Calculated properties

crystal & space group & system & functional & result & observed \\
\hline
Zn$_{2}$LiO$_{2}$F & Cmc2$_{1}$, orthorhombic & - & hybrid DFT (HSE06) & computed min. direct gap 3.69 eV & - \\
AlFe$_{3}$ & Pm$\bar{3}$n, cubic & - & revTPSS & largest local moment 2.27 μ_B; J$_{s}$ 1.63 T; modulus of the electron spin polarization P(E$_{F}$) 9 %; FM stabilisation energy against the most favourable competing order 127 meV per magnetic atom & AlFe3 (Fm-3m): saturation magnetisation = 1.4 T; AlFe3 (phase not stated): ordered moment = 1.5 μB (for Fe, 0 K, site A) \\
MoZr$_{2}$CuN$_{4}$ & P2$_{1}$/m, monoclinic & - & DFT (r2SCAN) & magnetization M 0.00 Bohr magnetons per atom & - \\
orthorhombic TcSrO$_{3}$ & - & - & DFT (r2SCAN) & largest local moment 1.49 μ_B; J$_{s}$ 0.00 T; FM stabilisation energy against the most favourable competing order -349 meV per magnetic atom & ordered moment = 1.9 μB (perovskite, powder, for Tc, earlier experiment) \\
Zn$_{2}$Cu$_{3}$O$_{5}$ & P$\bar{4}$m2, tetragonal & - & DFT (r2SCAN) & V/N 11.2 Å^3/atom & - \\
NbCr4C3 & R-3m & (01-18) surface & DFT (r2SCAN) & E$_{surf}$ 1.72 J/m² & - \\
Ag$_{2}$Sr$_{2}$O$_{3}$ & I4/mmm, tetragonal & - & DFT (r2SCAN) & D$_{calc}$ 5.71 g/cc; energy relative to competing phases 258 meV per atom; atomisation energy per atom 4.10 eV atom⁻¹ & - \\
Sc$_{2}$NiO$_{5}$ & P$\bar{1}$, triclinic & - & r2SCAN+U & heat of formation -2.69 eV atom⁻¹ & - \\
ZnHf & Pm$\bar{3}$m, cubic & without spin polarization & DFT (r2SCAN) & D$_{calc}$ 11.48 g/cc; atomisation energy per atom 4.15 eV atom⁻¹; DOS at the Fermi level 0.232 per eV per atom & - \\
W$_{2}$TiO$_{6}$ & P2$_{1}$/c, monoclinic & - & r2SCAN+U & largest local moment 0.95 μ_B; J$_{s}$ 0.00 T; FM stabilisation energy against the most favourable competing order -3 meV per magnetic atom & - \\
brownmillerite FeMnCa$_{2}$O$_{5}$ & - & - & r2SCAN+U & largest local moment 3.67 μ_B; J$_{s}$ 0.00 T; FM stabilisation energy against the most favourable competing order -115 meV per magnetic atom & - \\
ScNaTe$_{2}$ & R$\bar{3}$m, rhombohedral & - & r2SCAN+rVV10 & computed min. direct gap 1.44 eV & - \\
Sr2Th4H13 & Pmm2 & (012) surface & DFT (r2SCAN) & E$_{surf}$ 0.98 J/m² & - \\
Ge$_{4}$Te & Cmcm, orthorhombic & (010) surface & r2SCAN+rVV10 & workfunction 4.35 eV & - \\
AlCr$_{2}$ & P$\bar{3}$m1, trigonal & (10$\bar{1}$1) surface & r2SCAN+rVV10 & E$_{surf}$ 2.22 J/m² & - \\
HfAl$_4$GeSb & Amm2 & - & DFT (r2SCAN) & energy relative to competing phases 58 meV per atom; DOS at the Fermi level 0.23 per eV per atom & - \\
Ni$_{3}$HgO$_{4}$ & Pmmm, orthorhombic & - & r2SCAN+U & magnetization M 0.00 Bohr magnetons per atom & - \\
Sb$_{2}$SiS$_{5}$ & P2$_{1}$/c, monoclinic & - & r2SCAN+rVV10 & heat of formation -0.42 eV atom⁻¹ & - \\
IrLaO$_{3}$ & Pnma, orthorhombic & - & hybrid DFT (HSE06) & magnetization M 0.00 Bohr magnetons per atom & - \\
Te2S4 & Cmc21 & - & rev-vdW-DF2 & D$_{calc}$ 4.06 g/cc; energy relative to competing phases 37 meV per atom & - \\
Mo$_{2}$ZrO$_{6}$ & P2$_{1}$/c, monoclinic & - & DFT (r2SCAN) & D$_{calc}$ 6.04 g/cc; atomisation energy per atom 6.39 eV atom⁻¹; DOS at the Fermi level 0.139 per eV per atom & - \\
IrP$_{2}$O$_{5}$ & P1, triclinic & - & r2SCAN+rVV10 & D$_{calc}$ 5.73 g/cc; energy relative to competing phases 92 meV per atom; atomisation energy per atom 5.42 eV atom⁻¹; DOS at the Fermi level 0.11 per eV per atom & - \\
ZnSr$_{2}$SeO$_{6}$ & Fm$\bar{3}$m, cubic & - & DFT (r2SCAN) & D$_{calc}$ 5.96 g/cc; energy relative to competing phases 49 meV per atom; atomisation energy per atom 4.46 eV atom⁻¹ & - \\
BiZn$_{3}$ & Pm$\bar{3}$m, cubic & - & r2SCAN+rVV10 & D$_{calc}$ 8.73 g/cc; energy relative to competing phases 293 meV per atom; atomisation energy per atom 1.61 eV atom⁻¹; DOS at the Fermi level 0.30 per eV per atom & - \\
GaAgS$_{2}$ & I4/mcm, tetragonal & (100) surface & DFT (r2SCAN) & E$_{surf}$ 0.15 J/m² & - \\
Sc$_{2}$MnN$_{3}$ & C2/m, monoclinic & - & the RPA on formation and cohesion (on r2SCAN's orbitals) & RPA cohesive energy 5.60 eV atom⁻¹ & - \\
Au$_{2}$Ca$_{2}$O$_{3}$ & Pmm2, orthorhombic & - & DFT (r2SCAN) & heat of formation -1.88 eV atom⁻¹ & - \\
Ti$_{2}$O$_{7}$S & C2/m, monoclinic & - & r2SCAN+rVV10 & V/N 11.9 Å^3/atom & - \\
Pt$_{2}$TeSe$_{4}$ & P2$_{1}$/m, monoclinic & - & r2SCAN+rVV10 & V/N 22.9 Å^3/atom & - \\
SnSrN$_{2}$ & R$\bar{3}$m, rhombohedral & (11$\bar{2}$3) surface & DFT (r2SCAN) & E$_{surf}$ 0.88 J/m² & - \\
BaSiO$_{3}$ & Pbcm, orthorhombic & - & DFT (r2SCAN) & magnetization M 0.00 Bohr magnetons per atom & - \\
WRuNbTe$_{6}$ & P2$_{1}$, monoclinic & - & r2SCAN+rVV10 & D$_{calc}$ 8.02 g/cc; energy relative to competing phases 52 meV per atom; atomisation energy per atom 4.40 eV atom⁻¹; DOS at the Fermi level 0.23 per eV per atom & - \\